PBEsol with spin–orbit coupling run on Mg4RuIrGe2 in P-6m2 finished: energy below which phonons contribute half of the electrical resistivity at 77 K = 9.6 meV
r2SCAN meta-GGA run on PdP2O7 in P21/c finished: root mean square displacement (RMSD) of O along the crystallographic a axis at 298 K = 0.092 Å, RMS atomic displacement (O, b axis, 298 K) = 0.087 Å, 298 K rms displacement ⟨u_c²⟩^(1/2) of oxygen atoms = 0.093 Å
r2SCAN meta-GGA run on Y3BO6 in Cmc21 (remark: without LO-TO splitting) finished: highest Γ-point phonon frequency = 860 cm^-1
r2SCAN with spin–orbit coupling run on AlSiTe3 in P-31m, electrons finished: maximum PF/τ at room temperature = 13 ×10¹⁰ W/(m K² s), maximum PF/τ at 600 K = 39 ×10¹⁰ W/(m K² s), maximum PF/τ at 900 K = 63 ×10¹⁰ W/(m K² s)
r2SCAN+U run on Gd3FeO6 in Cmc21 finished: phonon contribution to the Helmholtz free energy (T = 50 K) = 57 meV/atom, phonon contribution to the Helmholtz free energy (T = 100 K) = 55 meV/atom, phonon contribution to the Helmholtz free energy (T = 200 K) = 45 meV/atom, phonon contribution to the Helmholtz free energy (T = 298 K) = 26 meV/atom, phonon contribution to the Helmholtz free energy (T = 600 K) = -70 meV/atom, phonon contribution to the Helmholtz free energy (T = 1000 K) = -254 meV/atom
r2SCAN+rVV10 and r2SCAN run on HgCd2S3 in Cmc21 (remark: signs depend on the cell's orientation) finished: piezoelectric coefficient d15 = 21.0 pC/N, piezoelectric coefficient d24 = 20.6 pC/N, piezoelectric coefficient d31 = 6.8 pC/N, piezoelectric coefficient d32 = 7.1 pC/N, piezoelectric coefficient d33 = -13.1 pC/N
r2SCAN meta-GGA run on palmierite-type Ba3V2O8 finished: barium phonon band centre = 95 cm^-1, vanadium phonon band centre = 426 cm^-1, oxygen phonon band centre = 395 cm^-1
r2SCAN meta-GGA run on CuInGeS4 in I-4, 300 K finished: 3rd-order/2nd-order force ratio in percent for thermal displacements with classical statistics = 19, percentage of the inverse lifetime of heat-carrying phonons due to four-phonon collisions = 18, percent of lattice heat conduction due to interband phonon tunneling = 1
r2SCAN meta-GGA run on CsBrF4 in Immm finished: dω/dP of the highest-frequency phonon = 5.6 cm-1/GPa, Grueneisen coefficient of the highest-lying vibrational mode = 0.19, minimum Grüneisen coefficient of vibrational modes with wavenumbers of at least 50 cm-1 = -0.04, bulk modulus B = 18 GPa
r2SCAN meta-GGA run on CsC2N5 in C2/c finished: ωLO,max = 2301 cm^-1
r2SCAN meta-GGA run on Y6ZnGe2S14 in P3 (remark: signs depend on the cell's orientation) finished: Pockels coefficient r13 = -2.10 pm/V, Pockels coefficient r51 = -0.62 pm/V, Pockels coefficient r33 = 0.43 pm/V, Pockels coefficient r22 = 0.28 pm/V, Pockels coefficient r41 = 0.05 pm/V, Pockels coefficient r11 = 0.00 pm/V
HSE06 with spin–orbit coupling run on Zn2SiO5 in Imm2, electrons in the conduction band finished: Seebeck coefficient (1e+18 cm⁻³ doping, 900 K) = -553 μV K⁻¹, Seebeck coefficient (1e+19 cm⁻³ doping, 900 K) = -356 μV K⁻¹, Seebeck coefficient (1e+20 cm⁻³ doping, 900 K) = -171 μV K⁻¹
r2SCAN with spin–orbit coupling run on antifluorite Na2O, electrons in the conduction band finished: Seebeck coefficient (1e+18 cm⁻³ doping, 900 K) = -510 μV K⁻¹, Seebeck coefficient (1e+19 cm⁻³ doping, 900 K) = -314 μV K⁻¹, Seebeck coefficient (1e+20 cm⁻³ doping, 900 K) = -137 μV K⁻¹
r2SCAN with spin–orbit coupling run on BaS2 in C2/c, free holes finished: Seebeck coefficient (1e+18 cm⁻³ doping, 300 K) = 681 μV K⁻¹, Seebeck coefficient (1e+19 cm⁻³ doping, 300 K) = 483 μV K⁻¹, Seebeck coefficient (1e+20 cm⁻³ doping, 300 K) = 288 μV K⁻¹, Seebeck coefficient (1e+21 cm⁻³ doping, 300 K) = 116 μV K⁻¹
r2SCAN meta-GGA run on RhVO4 in Cmcm, 300 K finished: frequency at 50% cumulative lattice thermal conductivity for 100 nm grains = 110 cm^-1, frequency at 90% cumulative lattice thermal conductivity for 100 nm grains = 273 cm^-1
r2SCAN+rVV10 run on Ba3Zn2P4 in C2/m, 300 K finished: phonon thermal conductivity = 2.3 W/(m K), kL (no isotope scattering) = 2.3 W/(m K), κL at 100 nm grain size = 1.6 W/(m K), thermal diffusivity α (lattice only) = 1.5 mm²/s, isochoric heat capacity per unit volume = 1.53 MJ/(m³ K), heat-capacity-weighted anharmonic phonon linewidth as a percentage of frequency = 2.5
r2SCAN meta-GGA run on Ag2Ru2O7 in C2/m finished: cell volume per atom = 15 Å3/atom
r2SCAN with spin–orbit coupling run on BiGa2O2(AsO4) in C2/c, electrons in the conduction band finished: Seebeck coefficient (1e+18 cm⁻³ doping, 300 K) = -431 μV K⁻¹, Seebeck coefficient (1e+19 cm⁻³ doping, 300 K) = -239 μV K⁻¹, Seebeck coefficient (1e+20 cm⁻³ doping, 300 K) = -84 μV K⁻¹, Seebeck coefficient (1e+21 cm⁻³ doping, 300 K) = -19 μV K⁻¹
r2SCAN with spin–orbit coupling run on ordered Hf0.25Zr0.75S2 in R-3m (remark: The undoped crystal's own electrons and holes change the coefficient by 10 μV/K or more up to 10¹⁸ per cm³ at 900 K, and the second set's often at heavier doping and lower temperature too. Those values hang on the gap, and on giving electrons and holes the same relaxation time. r2SCAN usually makes a gap too narrow. HSE06 gives these bands a gap of 1.60 eV) finished: Sa (undoped, 600 K) = -569 μV K⁻¹, Sa (undoped, 900 K) = -337 μV K⁻¹, Sc (undoped, 600 K) = 370 μV K⁻¹, Sc (undoped, 900 K) = 235 μV K⁻¹
r2SCAN+rVV10 run on tetragonal double perovskite Cs2AgAuCl6 finished: cell volume per atom = 28 Å3/atom; vs experimental value: volume = 29.98 Å³/atom (diffraction)
HSE06 hybrid DFT run on Sr2DyMoO6 in P21/c finished: optical dielectric constant = 4.48, refractive index = 2.12, birefringence = 0.032, reflectivity below the band gap = 0.128, electronic polarizability αe = 17.8 Å³ per formula unit
r2SCAN meta-GGA run on LiPdAlF6 in P-31c, 300 K finished: frequency ω at which the normalized cumulative κL reaches 50% = 68 cm^-1, frequency ω at which the normalized cumulative κL reaches 90% = 129 cm^-1
r2SCAN meta-GGA run on Cu6MgO8 in Fm-3m finished: mean Cu on-site force constant = 291 N/m, mean Mg on-site force constant = 110 N/m, mean O on-site force constant = 211 N/m
r2SCAN+rVV10 run on monoclinic GaTe in C2/m, 600 K finished: phonon thermal conductivity = 2.5 W/(m K), kL (no isotope scattering) = 2.5 W/(m K), κL at 100 nm grain size = 1.7 W/(m K), thermal diffusivity α (lattice only) = 1.9 mm²/s, isochoric heat capacity per unit volume = 1.35 MJ/(m³ K), heat-capacity-weighted anharmonic phonon linewidth as a percentage of frequency = 2.0